Calculated properties

Li3NbO4 (C2/m); r2SCAN with spin–orbit coupling; valence spin splitting 0.00 meV; valence spin splitting coefficient α 0.00 eV Å; conduction spin splitting 0.00 meV; conduction spin splitting coefficient α 0.00 eV Å
C$_{10}$H$_{12}$N$_{2}$O$_{2}$ (#2); r2SCAN+rVV10; energy above hull 220 meV/atom; cohesive energy 4.80 eV/atom; density 1.44 g/cm³
C$_{17}$H$_{13}$NO$_{5}$ (#2); r2SCAN+rVV10; volume 9.2 Å³ per atom
Ag$_{5}$Mg$_{4}$Sc (#123); DFT-r2SCAN; mean Bader basin volume (Sc) 11.9 Å³; mean Bader basin volume (Mg) 6.4 Å³; mean Bader basin volume (Ag) 29.4 Å³
Hf$_{3}$ScY$_{2}$N$_{6}$ (#12); DFT-r2SCAN; absorption of a small sphere in water (400 to 700 nm) 45 μm²/μm³; absorption of a small sphere in water (700 to 1350 nm) 2.7 μm²/μm³
C$_{10}$H$_{9}$O$_{3}$N$_{2}$Cl·H$_{2}$O (#1); r2SCAN+rVV10 shifted to the HSE06 gap; refractive index at 589 nm (at 22° from c) 1.53; refractive index at 589 nm (at 39° from b) 1.87; refractive index at 589 nm (at 32° from a) 2.20
SrLiBrCl$_{2}$ (#11); r2SCAN+rVV10; formation energy -2.40 eV per atom
ordered Ag$_{2}$In$_{0.5}$Ga$_{0.5}$ (#12); DFT-r2SCAN; width of hyperbolic range 0.00 eV; mean interband ε2 from 800 to 2500 nm 30
BiTi$_{2}$Hf (#123); DFT-r2SCAN (remark: With all its spins parallel, the crystal lies 64 meV per spin above this order in r2SCAN, which is far less than in the model. So its spins don't follow the model, and none of these values can be relied on); Curie Weiss temperature -835 K
ScHCl2 (P63/mmc); r2SCAN+rVV10; hole mass (in the ab plane) 1.7 m_e; hole mass (along c) 0.89 m_e
PdRhSb$_{4}$ (#14), 121Sb Mössbauer spectrum; DFT-r2SCAN; mean isomer shift against InSb -0.85 mm/s
PrFrTe$_{2}$ (#166); r2SCAN+rVV10; electron density of states mass 1.2 m_e; effective density of conduction states at 300 K 3.3e+19 per cm³; distance to the next conduction band 1.99 eV; hole mass 0.59 m_e; hole density of states mass 1.2 m_e; effective density of valence states at 300 K 3.4e+19 per cm³
Al$_{3}$Mg (#221); DFT-r2SCAN; plasma frequency 9.84 eV; rms Fermi velocity 13.7 ×10⁵ m/s; resistivity times mean free path 7.22 ×10⁻¹⁶ Ω m²
double perovskite OsInCa$_{2}$O$_{6}$; DFT-r2SCAN; gap slope with pressure 3.1 meV/GPa; calculated gap slope with log volume -0.52 eV; calculated least direct gap slope with log volume -0.54 eV; log moment slope with log volume 0.06; hydrostatic bulk modulus 166 GPa
RuC$_{4}$O$_{4}$ (ruthenium tetracarbonyl) (#72), 99Ru Mössbauer spectrum; r2SCAN+rVV10; isomer shift against Ru metal (Ru) -0.13 mm/s; quadrupole coupling (Ru) 0.44 mm/s; field gradient Vzz (Ru) 5.62 ×10²¹ V/m²; field gradient's asymmetry (Ru) 0.10
KIn(C2O4)2·4H2O (I41/a); r2SCAN+rVV10; volume 10.2 Å³ per atom [experiment: volume = 10.54 Å³/atom (diffraction)]